Within r2SCAN+rVV10, Sc2CdS4 thiospinel is found to have a volume of 22.1 Å³ per atom.

triclinic Mo2W4Y5O26 (space group #2) was studied in r2SCAN+U, where its volume equals 14.4 Å³ per atom.

Within HSE06, monoclinic Y2O3 (space group C2/m) is found to have a volume of 13.7 Å³ per atom. Experimentally, Y2O3 (Ia-3) has a volume of 14.87 Å³/atom (diffraction).

Ca5YGe3 (space group Imm2) was studied in PBEsol, where its volume equals 29.2 Å³ per atom.

Within r2SCAN, tetragonal tin monophosphide (space group #107) is found to have a volume of 22.4 Å³ per atom.

tetragonal Cu2La2SrO7 (space group #139) was studied in r2SCAN, where its volume equals 12.5 Å³ per atom.

cubic Ga4Ru3Nb (space group #229) was studied in r2SCAN, where its volume equals 14.2 Å³ per atom.

Within r2SCAN, orthorhombic TaAsO4 (space group #53) is found to have a volume of 14.0 Å³ per atom.

inverse spinel cupric ferrite (space group #74) was studied in r2SCAN, where its volume equals 10.5 Å³ per atom.

Within PBEsol, breithauptite (nickel monoantimonide) is found to have a volume of 16.8 Å³ per atom. In the lab, NiSb (P63/mmc) shows a volume of 17.22 Å³/atom (diffraction).

Within r2SCAN+rVV10, Bi4Cu8O4S7 (space group P2/m) is found to have a volume of 16.0 Å³ per atom.

Li2Mg5In2O9 (space group C2/m) was studied in r2SCAN+rVV10, where its volume equals 9.8 Å³ per atom.

Within r2SCAN+rVV10, rhombohedral Cd2YKS4 (space group #160) is found to have a volume of 25.3 Å³ per atom.

Within r2SCAN, orthorhombic Ga4Co14Fe12Rb (space group #63) is found to have a volume of 13.5 Å³ per atom.

Be3SiPS2Cl3 (space group I212121) was studied in r2SCAN+rVV10, where its volume equals 18.3 Å³ per atom.

Within r2SCAN, rhombohedral PaInO3 (space group #160) (no spin) is found to have a volume of 16.6 Å³ per atom.